Measurements on unstrained BN (P63/mmc) find a volume of 9.04 Å³/atom (diffraction).
Task: estimate the rev-vdW-DF2 result for hexagonal boron nitride (-1.6% uniaxial strain along [1-100]).
Answer: cell volume per atom 8.8 Å³ per atom

Q: What does PET-OMAD-S (machine-learned potential) give for Al<sub>5</sub>B<sub>2</sub>P<sub>7</sub> [R3m] (remark: without LO-TO splitting)?
A: The ω<sub>max</sub>(Γ) is 703 cm-1.

Q: What does r2SCAN meta-GGA give for YInN<sub>2</sub> [P4/nmm] (remark: doubtful)?
A: The ε<sub>∞</sub> (isotropic average) is 8.513.

Task: estimate the HSEsol result for a two-dimensional structure of SnGeBi<sub>4</sub>Te<sub>8</sub> (+2% uniaxial strain in its plane, at right angles to a shortest lattice vector, other dimensions held) (remark: doubtful: the step to a band edge, which was taken from another method's bands, may not hold here).
Answer: calculated electronic band gap 0.35 eV

Task: estimate the DFT (PBEsol) result for SrEu [Cmmm] (+4.5% shear strain between [010] and [001]).
Answer: net magnetization 0.00 μB per atom

Q: What does DFT-LDA give for ordered W<sub>0.125</sub>Mo<sub>0.875</sub> [P2/m] (+1.2% biaxial strain in the (100) plane)?
A: The first-shell W bond distance (max.) is 2.735 Å and the lattice strain perpendicular to the (100) planes is -1.199 %.

Task: estimate the DFT (PBE) result for SnSiGe<sub>2</sub>O<sub>8</sub> [P2/m] (+1.12% shear strain between [001] and [010]).
Answer: lowest optical-branch frequency at the BZ center (negative for an imaginary mode) 140.5 cm-1

Task: estimate the rev-vdW-DF2 result for B<sub>3</sub>N<sub>2</sub>As [C2/m].
Answer: mean As-site bond distance (CN = 3) 2.199 Å

Q: What does r2SCAN meta-GGA give for ZrCoBi [F-43m] (+1.5% biaxial strain in the (110) plane) (remark: doubtful)?
A: The orientationally averaged effective hole mass (harmonic average) is 0.398 m0.

Task: estimate the DFT (PBE) result for H4MnO2BrCl [Cm] (+0.5% uniaxial strain along [010]).
Answer: a-axis lattice constant 8.354 Å, b-axis length 8.865 Å, c-axis length 3.854 Å, mass density 2.495 g/cm3, average nearest-neighbor distance ⟨d<sub>NN</sub>⟩ 1.412 Å and minimum first-shell distance around O 0.992 Å

Q: What does PBE+D3 give for BC2N [Pmm2] (+4.5% uniaxial strain along [010]) (remark: without LO-TO splitting)?
A: The ω<sub>max</sub>(Γ) is 1234 cm-1.

When RuP2 (Pnnm) at ambient pressure is measured, the volume is 14.42 Å³/atom (diffraction).
Task: estimate the r2SCAN meta-GGA result for marcasite-type ruthenium diphosphide (at 8 GPa).
Answer: cell volume per atom 14.0 Å³ per atom